Simulation summary

BiCa$_2$F(110) surface (#14), 10.6 Å slab by DFT-HSE06 => calculated direct band gap 1.315 eV
Ge$_5$S$_2$Se$_2$Te(010) surface (#8), 3.9 Å slab by DFT-r2SCAN => calculated direct band gap 1.197 eV
KNaZnSe2, (001) film, about 8 Å thick (on the ordered crystal's own axes), with S for the outermost Se by HISS => calculated direct band gap 3.459 eV
WSrO$_4$(010) surface (#13), 17.3 Å slab by DFT-HSE06 => calculated direct band gap 5.010 eV
RuPSe (#14) by DFT-r2SCAN => calculated direct band gap 0.970 eV
AlInCu$_2$S$_4$ (#121) by DFT-HSE06 => calculated direct band gap 1.794 eV
HgMg$_2$Se$_3$(010) surface (#9), 12.7 Å slab by DFT-HSE06 => calculated direct band gap 2.502 eV
RbHS (P21/m) by GW (G0W0@r2SCAN) => calculated direct band gap 5.524 eV
ordered Mg$_{0.2}$Cd$_{0.8}$Se(010) surface (#8), 8.6 Å slab by DFT-HSE06 => calculated direct band gap 2.483 eV
ZnSr$_2$PAs(100) surface (#36), 4.2 Å slab by HISS => calculated direct band gap 1.013 eV
ZrHf$_2$S$_4$Se$_2$ (#8) by HISS+SOC => calculated direct band gap 1.975 eV, hole effective mass m$_h$* harmonically averaged over directions 0.348 m₀
Cs2BaI4 (C2/m), (010) surface, 10.1 Å film by DFT-HSE06 => calculated direct band gap 4.511 eV
B$_2$NP (#160) by DFT-HSE06 => calculated direct band gap 2.301 eV
Al$_2$Ca$_3$O$_6$(101) surface (#139), 7.2 Å slab by HISS => calculated direct band gap 5.603 eV
Cd$_2$Pb$_2$S$_3$Te(010) surface (#8), 6.1 Å slab by HSEsol+SOC (remark: doubtful: the cells may differ in a second way, such as a distortion that only some of them made, so their differences needn't come from the stated change) => calculated direct band gap 2.283 eV
GeBi$_2$S$_2$Te$_2$ (#160), freestanding sheet, layer number N = 1 by GW (G0W0@PBEsol) => calculated direct band gap 1.516 eV
PtKO$_6$I(11$\bar{2}$0) surface (#149), 10.4 Å slab by DFT-PBEsol => calculated direct band gap 0.876 eV
Ga$_2$GeSe(110) surface (#122), 4.0 Å slab by DFT-PBEsol => calculated direct band gap 1.436 eV
InCd$_2$CuSe$_4$(010) surface (#8), 6.3 Å slab by DFT-PBEsol => calculated direct band gap 0.541 eV [observed: bulk InCd2CuSe4 (alloy, F-43m): band gap 1.05 eV]
AlSiO3, (10-10) film, about 8 Å thick (on the ordered crystal's own axes), with S for the outermost O by mBEEF => calculated direct band gap 3.890 eV
RuSbAs(010) surface (#14), 12.8 Å slab by DFT-HSE06 => calculated direct band gap 0.665 eV
Zn$_2$NI(001) surface (#62), 11.8 Å slab by DFT-HSE06 => calculated direct band gap 2.886 eV
WMoAl2N4 (P3m1), (11-20) surface, 4.5 Å film by TASK => calculated direct band gap 0.247 eV
Pb$_5$S$_2$SeTe$_2$(010) surface (#44), 9.3 Å slab by HSEsol => calculated direct band gap 1.407 eV
InAlBP3 (P3m1), (11-20) surface, 7.4 Å film by GW (G0W0@r2SCAN) => calculated direct band gap 2.115 eV
TaMg$_2$N$_3$, (100)-oriented film, ~10 Å slab cut parallel to {11-20} of the hexagonal parent structure, with Cd occupying the outermost Mg sites by DFT-HSE06 => calculated direct band gap 3.121 eV
BeMgSe$_2$(010) surface (#8), 7.7 Å slab by HISS => calculated direct band gap 4.454 eV
Ti$_2$Se$_3$(010) surface (#11), 5.3 Å slab by HSEsol => calculated direct band gap 0.867 eV
ordered Cs$_{0.8}$K$_{0.2}$H(11$\bar{2}$0) surface (#166), 4.3 Å slab by GAM => calculated direct band gap 2.194 eV
Cs2CdGeTe4 (I-42m), (100) surface, 4.5 Å film by HISS+SOC => calculated direct band gap 2.370 eV
LuLaO$_3$(11$\bar{2}$0) surface (#156), 7.5 Å slab by AM05 => calculated direct band gap 3.477 eV [observed: LuLaO3 (Pnma): optical gap 5.6 eV (at an unstated temperature, on a single crystal)]
ScGe$_2$Sb$_3$Te$_8$ (#8), freestanding sheet, layer number N = 1 by DFT-PBEsol (remark: doubtful: the gap is so narrow that the bands may be crossed or inverted) => calculated direct band gap 0.166 eV